Simulation summary

| crystal | symmetry | case | expt. | method | remark | result |
|---|---|---|---|---|---|---|
| Cu2 Hg1 Se2 Sn1 Te2 | Fmm2 | - | - | r²SCAN | - | density 6.501 g/cm³; mean distance to the nearest neighbour 2.533 Å; lattice constant a 8.580 Å; lattice constant b 8.600 Å; lattice constant c 11.90 Å; mean distance from Te to its 4 nearest neighbours 2.679 Å |
| CaPtCu4 | P-6m2 | - | - | HSE | - | energy of formation -0.32 eV/atom |
| tetragonal BaAl$_{2}$Si$_{2}$ | I4/mmm, #139 | - | - | GGA-PBEsol | - | density 3.873 g/cm³; mean distance to the nearest neighbour 2.718 Å; lattice constant a 4.259 Å; lattice constant c 11.70 Å; mean distance from the Al site to its 4 nearest neighbours 2.555 Å |
| trigonal NaScS$_{2}$ | P-3m1, #164 | - | - | LDA | - | shear modulus (Hill average) 38.16 GPa; Young's modulus (Hill average) 95.18 GPa; elastic constant C11 128.6 GPa; elastic constant C12 43.81 GPa; elastic constant C13 26.77 GPa |
| hexagonal Ra$_{2}$SrBr$_{6}$ | P-62m, #189 | using the Ba$_{2}$SrBr$_{6}$ cell parameters | - | r²SCAN | - | static permittivity 8.7 |
| PbSi2CGe2 | Imm2 | - | - | r²SCAN+rVV10 | - | density of states within about 0.2 eV of the Fermi level 0.343 states/eV per atom |
| LuWN3 | P21/m | - | - | LDA | - | mean electron mass 0.42 m_e |
| rhombohedral InGa$_{3}$Al$_{4}$P$_{8}$ | R3m, #160 | - | - | r²SCAN | - | energy of formation -0.60 eV/atom |
| tetragonal K$_{2}$FeGeTe$_{4}$ | I-42m, #121 | -1% axial strain in the [001] direction | - | GGA-PBEsol | - | largest spin moment on one atom 3.233 μB; energy relative to the unstrained cell 0.519 meV/atom; uniaxial stress, positive in tension -0.514 GPa |
| tetragonal YNb$_{2}$Ge$_{2}$ | I4/mmm, #139 | - | - | PET-OMat-S (machine-learned potential) | - | lowest optical phonon at the zone centre (negative if imaginary) 133.3 cm⁻¹ |
| hexagonal ZnWN$_{2}$ | P6$_{3}$/mmc, #194 | - | - | LDA | doubtful: the gap is so narrow that the bands may be inverted | hole mass (harmonic mean over directions) 0.666 m_e |
| tetragonal CoPt$_{4}$Ni | P4/mmm, #123 | - | - | GGA-PBEsol | - | energy of formation -0.08 eV/atom |
| monoclinic RbCsAg$_{3}$AuP$_{2}$ | Cm, #8 | - | - | PET-OMat-S (machine-learned potential) | - | bulk modulus 24 GPa |
| B19 VPt | - | -1.6% axial strain in the [010] direction | unstrained VPt (P4/mmm): volume = 14.08 Å³/atom (diffraction) | r²SCAN | - | volume 13.9 Å³/atom |
| Li3NbS3Te | R3m | - | - | r²SCAN | - | lowest optical phonon at the zone centre (negative if imaginary) 60.61 cm⁻¹; mean electronic relative permittivity 3.366; long-wavelength refractive index (mean over directions) 1.835; birefringence (extraordinary less ordinary index) 0.101 |
| Na2PdH6 | Fm-3m | +3% uniaxial strain along [001] | - | HSE | - | theoretical band gap 3.75 eV |
| tetragonal BaAg$_{2}$Sn$_{2}$ | I4/mmm, #139 | +0.75% equibiaxial strain in (100) | - | GGA-PBEsol | without LO-TO splitting | top optical phonon 152 cm-1 |
| AlB2-type TaB$_{2}$ | P6/mmm, #191 | -3% strain along [11-20], no Poisson relaxation | unstrained TaB2 (P6/mmm): band gap = 0 eV (metallic, no gap) | HSE | - | theoretical band gap 0.00 eV |
| C4VMo7 | P3m1 | - | - | r²SCAN | - | density of states within about 0.4 eV of the Fermi level 0.464 states/eV per atom; highest zone-centre vibration of the computed cell 676.3 cm⁻¹; energy of mixing from CV2 and CMo2 in the P-3m1 structure -16.24 meV/atom |
| cubic TiFeCoGa | F-43m, #216 | - | - | GGA-PBEsol | without LO-TO splitting | top optical phonon 278 cm-1 |
| trigonal AlPbP | P3m1, #156 | - | - | GGA-PBEsol | - | density of states within about 0.2 eV of the Fermi level 0.428 states/eV per atom |
| NaAgS | F-43m | - | - | GGA-PBEsol | - | lowest optical phonon at the zone centre (negative if imaginary) 103.3 cm⁻¹ |
| Mo5W3 | P4/mmm | - | - | HSE | - | theoretical band gap 0.00 eV |
| rhombohedral Hg$_{2}$Zn$_{3}$STe$_{4}$ | R3m, #160 | - | - | HSE | - | volume 29.6 Å³/atom |